{"compound": "Ba3CrO5", "space_group": "I4/mcm", "method": "r²SCAN+U+rVV10", "formation energy [eV per atom]": -2.81}
{"compound": "Cs2TlSrBr5", "space_group": "P21/m", "method": "r²SCAN+rVV10", "formation energy [eV per atom]": -1.89}
{"compound": "KSbO", "space_group": "P21/m", "method": "vdW-DF3-opt2", "formation energy [eV per atom]": -1.18}
{"compound": "ZrTiO4", "space_group": "I-4m2", "expt.": "ZrTiO4 (Pbcn): formation enthalpy -2024.1 kJ/mol (298 K)", "method": "PBE", "formation energy [eV per atom]": -3.20}
{"compound": "NiBe2B2", "space_group": "Pmmn", "method": "PBE", "formation energy [eV per atom]": 0.13}
{"compound": "CdSO4", "space_group": "P3121", "expt.": "CdSO4 (Pmn21): formation enthalpy -933.2 kJ/mol (powder, standard thermochemical table)", "method": "r2SCAN", "formation energy [eV per atom]": -1.50}
{"compound": "K2PoO3", "space_group": "P63", "method": "r2SCAN", "formation energy [eV per atom]": -1.44}
{"compound": "LaU2Sb3S3", "space_group": "P4/nmm", "method": "r2SCAN", "formation energy [eV per atom]": -1.48}
{"compound": "Sr2Mn2O5", "space_group": "Pbam", "method": "r2SCAN", "formation energy [eV per atom]": -2.64}
{"compound": "UPd2Cd2", "space_group": "I4/mmm", "method": "r2SCAN", "formation energy [eV per atom]": -0.34}
{"compound": "LiSmO2", "space_group": "Pnma", "method": "r2SCAN", "formation energy [eV per atom]": -3.07}
{"compound": "Tl11InI8", "space_group": "P4", "method": "PBE", "formation energy [eV per atom]": -0.41}
{"compound": "AgFeTiS4", "space_group": "Imma", "method": "r2SCAN", "formation energy [eV per atom]": -0.82}
{"compound": "V3B4", "space_group": "Immm", "expt.": "formation enthalpy -486.6 kJ/mol, or -0.72047 eV/atom (298 K)", "method": "r2SCAN", "formation energy [eV per atom]": -0.88}
{"compound": "NbMnAs", "space_group": "P4/nmm", "method": "r2SCAN", "formation energy [eV per atom]": -0.47}
{"compound": "B2 HfPt", "space_group": "Pm-3m", "expt.": "HfPt (Cmcm): formation enthalpy -226 kJ/mol (experimental value quoted from Gachon et al.)", "method": "PBE", "formation energy [eV per atom]": -0.95}
{"compound": "NaMnVO4", "space_group": "R-3", "method": "r²SCAN+U", "formation energy [eV per atom]": -2.30}
{"compound": "CaCo2P2", "space_group": "I4/mmm", "system": "treated as non-magnetic", "method": "PBE", "formation energy [eV per atom]": -0.85}
{"compound": "NaLu2HF6", "space_group": "P3", "method": "HSE06", "formation energy [eV per atom]": -3.46}
{"compound": "LuSF", "space_group": "P4/nmm", "method": "PBE", "formation energy [eV per atom]": -2.87}
{"compound": "BaFeN2", "space_group": "Cmce", "system": "treated as non-magnetic", "method": "r2SCAN", "formation energy [eV per atom]": -0.51}
{"compound": "MnRuIrSb", "space_group": "F-43m", "method": "r2SCAN", "formation energy [eV per atom]": -0.22}
{"compound": "La2Pt2Sb", "space_group": "C2/c", "method": "r2SCAN", "formation energy [eV per atom]": -1.20}
{"compound": "NaBaTeF", "space_group": "P4/nmm", "method": "r²SCAN+rVV10", "formation energy [eV per atom]": -2.54}